Simulation summary

Compound	Space group	Case	Theory	Remark	Result	experiment
NiBr2	R-3m	-	r2SCAN+rVV10	-	volume per atom 23.4 Å^3/atom	volume 24.21 Å³/atom (diffraction)
NbVO$_5$	Cm	+3% (001) biaxial strain	DFT (PBEsol)	-	volume per atom 13.3 Å^3/atom	-
NiAl	C2/m	+2% biaxial strain in the (010) plane	DFT (PBEsol)	doubtful: the average over energy may be far from the value at the Fermi level itself, and can even change the other way	DOS near E$_F$ (about ±0.2 eV) 0.523 states/eV per atom	-
AgBiSCl2	Cmcm	-	PET-OMAD-S+D3(BJ) (machine-learned potential)	-	volume per atom 22.2 Å^3/atom	volume 24.02 Å³/atom (diffraction)
SrBaRu$_2$O$_6$	Fm$\bar{3}$m	under an applied pressure of 8 GPa	AM05	-	net spin moment 0.21 μB per atom	-
AlBN$_2$	R3m	-	GW (G0W0@PBE)	-	theoretical band gap E$_g$ 4.59 eV	-
RbMg$_2$AsSe	I$\bar{4}$m2	constrained to the RbCd$_2$AsSe lattice	r2SCAN meta-GGA	-	average nearest-neighbor distance 2.728 angstrom; mean distance between the magnesium site and the 3 closest atoms 2.627 angstrom	-
L12 Ni$_3$Au	-	-	EAM (force field)	-	lowest ω$_{opt}$(Γ) (< 0 if imaginary) 132.6 cm^-1	-
MnFe$_2$Ni$_9$	P$\bar{3}$m1	+0.75% uniaxial strain parallel to [1$\bar{1}$00]	SevenNet-0 (machine-learned potential)	-	strain energy 0.345 meV atom⁻¹; applied uniaxial stress (σ > 0 for tension) 1.302 GPa	-
21R-SiC	-	-1.6% (0001) biaxial strain	GFN1-xTB (tight binding)	-	electron band mass 0.57 m0	unstrained SiC (α, P63mc): electron mass 0.6 m_e (averaged effective mass)
BaLu$_2$Hf	P$\bar{6}$m2	-	rSCAN	-	DOS near E$_F$ (about ±0.2 eV) 0.928 states/eV per atom; mean Fermi speed 3.266 10⁵ m/s	-
ordered Ge$_{0.125}$Si$_{0.875}$	R3m	-	DFT (PBEsol)	-	direction-averaged hole mass m$_h$ (harmonic mean) 0.201 m0	-
Ag2CeGe2	#139	on the lattice of CeNi2Ge2	AM05	doubtful	DOS near E$_F$ (about ±0.2 eV) 0.942 states/eV per atom	-
B2 TiRu	Pm$\bar{3}$m	-	SevenNet-0 (machine-learned potential)	-	volume per atom 14.7 Å^3/atom	volume 14.42 Å³/atom (diffraction)
ScIn$_3$O$_6$	R3	-0.8% (0001) biaxial strain	DFT (PBE)	-	out-of-plane strain ε$_⊥$ for the (0001) orientation 0.798 %	-
B20 CoSi	P213	-	DFT (PBEsol)	-	G$_H$ 126.7 GPa; E$_{VRH}$ 323.7 GPa; C11 405.8 GPa; C12 160.5 GPa; C44 129.5 GPa	C11 345.3 GPa (single crystal, 300 K), C12 131.3 GPa (single crystal, 300 K), C44 115.9 GPa (single crystal, 300 K)